Simulation summary

| Crystal | Symmetry | Case | Functional | Remark | Result | expt. |
|---|---|---|---|---|---|---|
| V3Al | Pm-3n | +1.5% uniaxial strain along [110], other dimensions held | DFT-LDA | - | net magnetic moment 0.00 μB per atom | - |
| Ga₂S₂Te | I4₁md, tetragonal | - | GGA-PBEsol | - | lowest optical phonon at the zone centre (negative if imaginary) 46.91 cm⁻¹; mean lattice thermal conductivity at 300 K 2.952 W/(m K); lattice thermal conductivity across the c axis at 300 K 2.915 W/(m K); mean lattice thermal conductivity at 300 K with a single isotope of each element 2.987 W/(m K) | - |
| Sn₆STe₅ | C2/m, monoclinic | - | MACE-MPA-0 (machine-learned potential) | - | lowest optical phonon at the zone centre (negative if imaginary) -51.14 cm⁻¹ | - |
| Cd₂HgS₂Se | P1, triclinic | - | r2SCAN+D3(BJ) | - | mean electron effective mass 0.21 electron masses | - |
| Pb₄Ge₂S₃Se₃ | C2/m, monoclinic | - | HSE | - | formation energy -0.41 eV per atom | - |
| CuAgB2S2Se2 | C2 | - | GGA-PBEsol | without LO-TO splitting | highest zone-center phonon frequency 642 cm⁻¹ | - |
| FrNaCuPo2 | I-4m2 | - | OFR2 | - | density of states within about 0.2 eV of the Fermi level 0.625 states/eV per atom | - |
| In₃AlAs₄ | I4̄2m, tetragonal | - | GGA-PBEsol | - | volume 26.7 Å³ per atom | - |
| Pb₄CdTe₅ | R3̄m, rhombohedral | - | GGA-PBEsol | - | hole mass (harmonic mean over directions) 0.182 m_e; shear modulus (Hill average) 19.74 GPa; Young's modulus (Hill average) 51.93 GPa; elastic constant C11 71.45 GPa; elastic constant C12 32.66 GPa | - |
| InAl4PAs4 | R3m | - | PET-OMat-S+D3(BJ) (machine-learned potential) | - | bulk modulus 71 GPa | - |
| Al₅As₄Sb | I4̄m2, tetragonal | uniaxial strain ∥ [001]: +0.5% | HSE | - | theoretical band gap 1.77 eV | - |
| BaMgIn3 | I4mm | - | r2SCAN+rVV10 | - | density of states within about 0.2 eV of the Fermi level 0.310 states/eV per atom | - |
| Rh₂PtCuAl₄ | C222, orthorhombic | - | HSE | - | volume 13.6 Å³ per atom | - |
| α-Ti | P63/mmc | - | PBEsol+DMFT | - | largest lasting moment of a d shell in the paramagnet 0.143 μB; largest instantaneous moment of a d shell 1.677 μB; mass enhancement of the quasiparticles 1.204 | - |
| Ba₂Li | I4/mcm, tetragonal | - | DFT-LDA | - | density of states within about 0.2 eV of the Fermi level 1.382 states/eV per atom | - |
| InSbS2Se | P21/m | - | sX-LDA | - | theoretical band gap 1.57 eV | - |
| MgZnPt₂O₆ | R3, rhombohedral | - | TASK | - | mean electron effective mass 1.36 electron masses | - |
| PbB₂HfSe₆ | R3̄, rhombohedral | - | DFT-LDA | - | hole mass (harmonic mean over directions) 0.439 m_e | - |
| InNbF₆ | Fm3̄m, cubic | - | HSE | - | volume 26.1 Å³ per atom | - |
| Ba₂Y₂Li₃Ag | I4mm, tetragonal | - | r²SCAN | - | theoretical band gap 0.00 eV | - |
| herzenbergite (tin monosulfide) | - | (100) in-plane biaxial strain of +2% | HSE | - | theoretical band gap 1.68 eV | unstrained SnS (alpha-SnS, orthorhombic Pnma): band gap 1.05 eV |
| Mg2CdC3N6 | C2/m | - | GGA-PBEsol | - | mean electron effective mass 1.05 electron masses | - |
| B₄P₃N | Imm2, orthorhombic | - | HSE | - | mean electron effective mass 0.38 electron masses | - |
| Hf2Zr3Cu | P4/mmm | - | r²SCAN | - | volume 21.0 Å³ per atom | - |
| Pb₃Mg₃Se₅Te | P3m1, trigonal | - | r²SCAN | - | formation energy -0.88 eV per atom | - |
| InBNP | R3m, rhombohedral | at a pressure of 5 GPa | PET-OMAD-S (machine-learned potential) | without LO-TO splitting | highest zone-center phonon frequency 951 cm⁻¹ | - |
| ZrRh₂Cu | Fm3̄m, cubic | - | r2SCAN+D3(BJ) | - | theoretical band gap 0.00 eV | - |
| BaAlZn₂Ga₂ | P3̄m1, trigonal | - | optB88-vdW | doubtful: it includes the strain energy of another functional's geometry | formation energy -0.25 eV per atom | - |
| Nb₄Li₃ | P6/mmm, hexagonal | - | r²SCAN | - | density 5.629 g/cm³; mean distance to the nearest neighbour 2.541 Å; lattice constant a 4.936 Å; lattice constant c 5.487 Å; mean distance from the Li site to its 4 nearest neighbours 2.468 Å | - |
| Na₂BaS₂ | I4/mmm, tetragonal | - | PET-OMat-S (machine-learned potential) | without LO-TO splitting | highest zone-center phonon frequency 245 cm⁻¹ | - |
| Ga₃AlP₂Sb₂ | P3m1, trigonal | - | r²SCAN | - | formation energy -0.29 eV per atom | - |
| Zn₂ScIn₃O₈ | R3̄m, rhombohedral | - | PBEsol+U | - | theoretical smallest direct gap 2.032 eV | - |